First-principles data

With PBEsol, we obtain for Sc3GaC (Pm-3m) a K_0 of 108 GPa. Calculations on Ca5OTe4 (I4/mmm, #139) with SevenNet-l3i5 (machine-learned potential) yield a single-crystal elastic constant C44 of 14.11 GPa, a Poisson's ratio (Hill) of 0.271, a polycrystalline longitudinal sound velocity of 3.809 km/s, a shear sound speed (polycrystalline) of 2.136 km/s and a θ_D from elastic constants of 228.3 K. Measurements on AuCu3 (Pm-3m) find a formation enthalpy of -29 kJ/mol, or -0.074 eV/atom (320 K). Calculations on L12 AuCu3 (Pm-3m, #221) with LDA yield a heat of formation of 0.0 eV atom⁻¹. Calculations on potassium metaantimonate (Pnma, #62) with HSE06@PBE (remark: doubtful: a single step from semilocal orbitals may not be sound here) yield a calculated minimum direct energy gap of 0.563 eV. Calculations on ordered W0.5Mo0.5N (Pmm2, #25) (+3% (010) biaxial strain) with PBE yield a maximum distance from N to its first-shell neighbors of 2.267 Å and a strain along the (010) plane normal of -1.894 %. With LDA, we obtain for titanyl fluoride (P4/mmm, #123) a hole eff. mass (directional harmonic avg.) of 0.556 m_0. With PBEsol, we obtain for W2MoGe2Si4 (Cm) a shortest Ge–X distance (X in the first shell) of 2.628 Å and a maximum distance from Ge to its first-shell neighbors of 2.714 Å. With HSE06, we obtain for ordered Ge0.5Si0.5O2 (Cmmm, #65) (in the unit cell of ZrSiO4) a calculated band gap E_g of 2.3 eV. With PBEsol, we obtain for a nanosheet of SnGeHf2O6 (both in-plane lattice constants changed by +0.5%) a CBM effective mass of 1.17 m_0. Calculations on Ca3AsBr3 (Pm-3m, #221) (in the unit cell of Ca3AsCl3) with LDA yield a calculated band gap E_g of 1.3 eV. With PBE, we obtain for PbGe (I-4m2) a volume of 26 Å^3/atom. With AM05, we obtain for TiPtSe2Te2 (P3m1, #156) (+1.5% (0001) biaxial strain) (remark: doubtful: the average over energy may be far from the value at the Fermi level itself, and can even change the other way) a density of states within about 0.4 eV of the Fermi energy of 0.414 states/eV per atom.